DFT results

At the GGA-PBEsol level, orthorhombic FeNi (Pmma) shows a volume of 11 A^3/atom. Experiment gives FeNi (P4/mmm) a volume of 11.49 Å³/atom (diffraction).